Q: What does WC give for defect chalcopyrite manganese selenogallate (uniaxial ε_[001] = +1%, ε⊥ = 0)?
A: The calculated energy gap is 1.0 eV.
Measurements on unstrained MnGa2Se4 (defective chalcopyrite, I-4) find a band gap of 2.67 eV (single crystal, 0 K, temperature-dependent optical absorption).

Q: What does r²SCAN give for CdScPdNi (P-43m, no. 215)?
A: The calculated energy gap is 0.0 eV.